Calculated properties

HSE06@PBE run on cubic SrHfO3 [Pm-3m, #221] finished: computed smallest direct gap = 5.874 eV; vs measured: SrHfO3 (Pnma): band gap = 6.1 eV (film, spectroscopic ellipsometry)
LDA run on RhCo [P-6m2], +1% biaxial strain in the (0001) plane finished: density of states within about 0.2 eV of the Fermi level = 1.612 states/eV per atom, mean Fermi velocity = 2.815 10⁵ m/s, spin polarisation near the Fermi level = 20.56 %, largest spin moment on one atom = 1.493 μB
MACE-MPA-0 (machine-learned potential) run on cubic perovskite CaNbO3 [Pm-3m, #221] finished: bulk modulus = 191 GPa
PBE run on LaYFe2O6 [R32, #155] finished: formation energy = -2.4 eV/atom
MACE-MPA-0 (machine-learned potential) run on Y2Fe5Ni5 [Amm2, #38], +1% biaxial strain parallel to (001) finished: volume = 14 Å³/atom
mBJ run on RbHClF [Ima2, #46] finished: computed band gap = 8.8 eV
PBE run on Zr2TaNbN4 [P-6m2] (remark: without LO-TO splitting) finished: highest zone-center phonon frequency = 637 cm-1
SevenNet-0 (machine-learned potential) run on Al4As3Sb [R3m, #160] finished: volume = 25 Å³/atom
PBE run on HfTiN2 [Pmmn, #59], -2% biaxial strain parallel to (001) finished: volume = 10 Å³/atom
PET-MAD-S 1.6 (machine-learned potential) run on LiBeAs [P63/mmc, #194] finished: shear modulus (Hill average) = 36.27 GPa, Young's modulus (Hill average) = 89.00 GPa, elastic constant C11 = 183.7 GPa, elastic constant C12 = 52.18 GPa, elastic constant C13 = 12.34 GPa, elastic constant C33 = 58.14 GPa
GFN1-xTB (tight binding) run on GaAlAs2 [P3m1, #156] finished: volume = 23 Å³/atom
rev-vdW-DF2 run on Ge4SSeTe2, isolated sheet, both in-plane lattice constants changed by +2% finished: mean electron effective mass = 0.20 m_e
MACE-MPA-0 (machine-learned potential) run on Ta3Nb3Pb2 [Pmm2, #25] finished: lowest optical phonon at the zone centre (negative if imaginary) = 62.89 cm⁻¹
PBE run on ZrTiO4 [I-4m2, #119], (001) biaxial strain, ε_∥ = +2%, ε_⊥ = 0 finished: lowest optical phonon at the zone centre (negative if imaginary) = -244.6 cm⁻¹, mean electronic relative permittivity = 5.657
MACE-MPA-0 (machine-learned potential) run on CoPd2Si6 [Immm] finished: lowest optical phonon at the zone centre (negative if imaginary) = 72.46 cm⁻¹
HSE06@PBE run on LiBiPb2O6 [R3, #146], (0001) biaxial strain, ε_∥ = -1.5%, ε_⊥ = 0 (remark: doubtful: the step to a band edge, which was taken from another method's bands, may not hold here) finished: computed band gap = 1.4 eV